Simulation summary

Formula & Space group & System & Method & Remark & Highest zone-center phonon frequency [cm⁻¹] & experiment \\
\hline
LiSO3F & C2/m & - & SevenNet-l3i5+D3(BJ) (machine-learned potential) & without LO-TO splitting & 1261 & - \\
ordered Al2As0.5Sb0.5Bi & P2/m, #10 & at p = 1.5 GPa & PET-MAD-S 1.6 (machine-learned potential) & without LO-TO splitting & 273 & - \\
Be2Sn2PAs3 & C2 & +3% biaxial strain in the (001) plane, other dimensions held & hybrid DFT (HSE06) & without LO-TO splitting & 490 & - \\
AgRhMg4 & P4/mmm, #123 & - & DFT (LDA) & without LO-TO splitting & 347 & - \\
Al3GaO6 & Pc & +2% uniaxial strain along [010] & DFT (PBEsol) & without LO-TO splitting & 741 & - \\
Ga4AlSr & P6/mmm, #191 & - & HISS & without LO-TO splitting & 199 & - \\
Au2RhLu & P4/mmm, #123 & constrained to the ScRhAu2 lattice & DFT (PBEsol) & without LO-TO splitting & 191 & - \\
SnGe2Si5 & Pmm2 & - & DFT (PBEsol) & without LO-TO splitting & 461 & - \\
BiIn2Se & R-3m, #166 & - & DFT (PBEsol) & without LO-TO splitting & 117 & - \\
Ni3Ge & P6_3/mmc, #194 & uniaxial strain ε = +2.4% along [1-100] & DFT (LDA) & without LO-TO splitting & 318 & - \\
ordered ZnSnS1.5Se0.5 & Cm, #8 & - & SevenNet-l3i5 (machine-learned potential) & doubtful: it relaxed to a cell whose proportions differ from the given one's by over 8%; without LO-TO splitting & 316 & - \\
In2ZnSnN4 & Pm & - & DFT (PBEsol) & without LO-TO splitting & 609 & - \\
WP2 & Cmc21 & -2% biaxial strain in the (001) plane & DFT (PBEsol) & without LO-TO splitting & 548 & unstrained WP2 (Cmc21): highest zone-centre phonon 550 cm⁻¹ (single crystal, Raman scattering) \\
Pb7S2Se3Te2 & R3m, #160 & - & PET-OMAD-S (machine-learned potential) & without LO-TO splitting & 225 & - \\
barium hexafluoroplumbate & R-3, #148 & +6.75% [1-100]/[0001] shear strain & DFT (PBEsol) & without LO-TO splitting & 499 & - \\
Y2CN2O2 & P-3m1, #164 & - & DFT (PBEsol) & without LO-TO splitting & 2145 & - \\